How well do first-principles methods describe C5H11F3N2 (P-1)?

Volume
- calculated, r2SCAN+rVV10: 8.23 Å³/atom
- lab: 8.90 Å³/atom (100 K, diffraction)